[PBEsol] BaCa3Ge4O12 [No. 6], -2.4% isotropic strain within the (100) plane: lattice constant a = 5.442 Å, lattice constant b = 7.369 Å, lattice constant c = 5.234 Å, density = 5.856 g/cm³, mean distance to the nearest neighbour = 1.988 Å, shortest distance from Ca to its first shell of neighbours = 2.339 Å
[MACE-MPA-0 (machine-learned potential)] Na3NO3Se [No. 161]: elastic constant C44 = 21.81 GPa, Poisson's ratio (Hill average) = 0.357, longitudinal speed of sound in a polycrystal = 4.449 km/s, transverse speed of sound in a polycrystal = 2.099 km/s, elastic Debye temperature = 283.2 K
[GW (G0W0 from PBEsol)] hexagonal boron nitride, -1.5% isotropic strain within the (0001) plane: calculated band gap = 5.26 eV; vs observed: unstrained BN (hexagonal, P63/mmc): band gap 6.0 eV
[r2SCAN] Ru3PtAl4 [No. 166], -0.75% isotropic strain within the (0001) plane: volume = 13.2 Å³/atom
[MS-PBEl] La2Pd4GaAl3 [No. 115], -3.6% [001] uniaxial strain, lateral dimensions fixed: density of states within about 0.2 eV of the Fermi level = 0.590 states/eV per atom, uniaxial stress, positive in tension = -5.328 GPa
[HSE06] Ta5Ag [C2/m]: calculated band gap = 0.00 eV
[HSE06] CsRbPdSi2 [No. 156]: calculated smallest direct gap = 0.959 eV, hole mass (harmonic mean over directions) = 0.653 m_e
[PBEsol] CoAg2Al2 [R3m], spins alternating (11-20) planes: volume = 14.7 Å³/atom
[PET-OMat-S (machine-learned potential)] NiIrCu6 [No. 123], +1% isotropic strain within the (001) plane: volume = 12.1 Å³/atom
[r2SCAN] Fe4CoNi15 [No. 123], under an applied pressure of 3 GPa: net magnetic moment = 1.27 μB/atom
[TM] Ti3VC2P2 [P-3m1]: calculated band gap = 0.00 eV
[HSE06] MoCu3RuNi3 [No. 8]: density of states within about 0.4 eV of the Fermi level = 0.566 states/eV per atom
[rVV10] fcc argon [No. 225], under an applied pressure of 4 GPa: calculated smallest direct gap = 8.893 eV; vs observed: Ar (Fm-3m) at ambient pressure: band gap 14.15 eV
[r2SCAN] Y2TeS [No. 194]: volume = 24.9 Å³/atom
[v2-sregTM] Ag2Sc2Te3Se [No. 7]: calculated smallest direct gap = 1.807 eV
[PET-MAD-S 1.6 (machine-learned potential)] Zn6STe5 [P3m1]: volume = 27.0 Å³/atom
[PBEsol] Sc3ZrNi2 [P4/mmm]: volume = 17.7 Å³/atom
[HSE06] W2Ru7Co [P3m1], +6.75% shear strain between [1-100] and [0001] (remark: doubtful: the cells may be in different spin or electronic states, so their differences needn't come from the stated change): net magnetic moment = 0.17 μB/atom
[r2SCAN] Fe8Co4GaGe3 [No. 215]: calculated band gap = 0.00 eV
[HSE06+D3] SnO (tin(II) oxide) [No. 64], under an applied pressure of 2 GPa: mean electron effective mass = 0.27 m_e
[OFR2] Ga7AlN4P4 [No. 156], +2.25% shear, axes [0001] and [11-20]: energy relative to the unstrained cell = 1.309 meV/atom, shear stress = 1.172 GPa
[HSE06] Fe3Co3Ni4 [No. 156]: volume = 11.8 Å³/atom
[r2SCAN+rVV10] FeC4O4 [No. 72], +2% uniaxial deformation along [100] (remark: doubtful): mean electron effective mass = 6.45 m_e
[optPBE-vdW] Mo4Cu3Ni3 [P3m1], on the lattice of Mo4Ru3Ni3: net magnetic moment = 0.00 μB/atom
[LDA] ZrCo6P4 [P-6m2], +2.4% biaxial strain in the (10-10) plane, other dimensions held: density of states within about 0.4 eV of the Fermi level = 0.723 states/eV per atom
[DD-RSH-CAM] Li4HfS4 [No. 121]: calculated band gap = 5.04 eV
[CAM-B3LYP] Au2ScInS4 [No. 17]: calculated band gap = 4.73 eV
[rev-vdW-DF2] POCl3 [No. 31]: onset of strong absorption (10 per μm) = 5.277 eV, reflectance at 589 nm = 7.499 %, refractive index at 589 nm = 1.754, extinction coefficient at 589 nm = 0.000, refractive index at 193 nm = 2.088, extinction coefficient at 193 nm = 0.307
[r2SCAN] Fe5Zn4Si [No. 123]: net magnetic moment = 1.01 μB/atom
[optB88-vdW] CsCl-type AlY: bulk modulus = 64 GPa
[r2SCAN] Hg2CdTe3 [No. 164]: volume = 28.3 Å³/atom
[SevenNet-0 (machine-learned potential)] NbCu2CoAl2 [Pmma]: lowest optical phonon at the zone centre (negative if imaginary) = -44.84 cm⁻¹